Simulation summary

Sc$_2$Hf$_2$B$_5$C (P-3m1) by r2SCAN -> computed band gap 0.00 eV
LiNb$_2$O$_4$ (Pnnm) by PBE -> computed band gap 0.00 eV
Sr(OH)$_2$·H$_2$O (Cm) by r2SCAN+rVV10 -> computed band gap 4.92 eV
BaMg$_2$Bi$_2$ (P-3m1) by HSE06 -> computed band gap 1.12 eV
Rb$_2$PbBr$_2$Cl$_4$ (I4/mmm) by HSE06 -> computed band gap 1.67 eV
PdPtBr4 (C2/c) by HSE06 -> computed band gap 1.65 eV
Ra$_2$AcBiO$_6$ (R3) by r2SCANh -> computed band gap 3.07 eV
CsNbBr$_6$ (R-3m) by HSEsol -> computed band gap 2.19 eV
Li$_3$NbO$_4$ (Pmn2$_1$) by HSE06 -> computed band gap 7.12 eV
MnF4 (Fdd2) by r2SCAN+rVV10 -> computed band gap 1.51 eV
Ba$_2$AlUO$_6$ (Fm-3m) by r2SCAN+U -> computed band gap 2.85 eV
Li2PtO2 (Immm) by HSE06 -> computed band gap 3.58 eV
CsMnBi (P4/nmm) by r2SCAN -> computed band gap 0.94 eV
Cd$_3$MnTe$_4$ (Pnma) by r2SCAN+rVV10 -> computed band gap 1.64 eV
PaHfRh$_2$ (Fm-3m) by r2SCAN -> computed band gap 0.00 eV
Cs$_2$NaLaP$_2$ (P4$_2$/nmc) by HSE06 -> computed band gap 2.10 eV
CoPtI$_6$ (R-3) by r2SCAN+U+rVV10 -> computed band gap 0.47 eV
Hf$_{11}$Ge$_5$O$_{32}$ (P2) by HSE06 -> computed band gap 5.67 eV
MoO$_3$ (P2$_1$/m), nonmagnetic calculation by r2SCAN+rVV10 -> computed band gap 2.18 eV; vs expt.: MoO3 (Pnma): band gap = 2.9 eV
SrCaRu$_4$As$_4$ (C2/m) by r2SCAN -> computed band gap 0.00 eV
rock-salt BaTe (Fm-3m) by HSE06 -> computed band gap 2.35 eV
GeWO$_4$ (I4$_1$/a) by HSE06 -> computed band gap 1.41 eV
CaPm2O4 (Pbam) by r2SCAN (remark: 4f levels left out) -> computed band gap 3.02 eV
Mg$_2$AlSi$_2$N$_5$ (P1) by HSE06 -> computed band gap 5.43 eV
Ag$_2$PdBr$_6$ (C2/m), start: HSE06 by GW (G0W0 from HSE06) -> computed band gap 0.81 eV
MgHfS$_2$ (P6$_3$/mmc) by r2SCAN -> computed band gap 0.25 eV
SrTaO$_2$N (P4/mbm) by r2SCAN -> computed band gap 0.97 eV; vs expt.: SrTaO2N (tetragonal perovskite, I4/mcm): band gap = 2.1 eV (powder, diffuse reflectance)
Tl2HfO3 (Cmcm) by DD-r2SCANH with spin-orbit coupling -> computed band gap 3.25 eV
SrMn4O8 (P-1) by r2SCAN+U -> computed band gap 0.84 eV
MnSbOF$_3$ (P-1) by r2SCAN+rVV10 -> computed band gap 2.24 eV
SnSiO$_3$(SeO$_4$) (P1) by r2SCANh -> computed band gap 4.01 eV
KTlO2 (R-3m) by HSE06 -> computed band gap 2.08 eV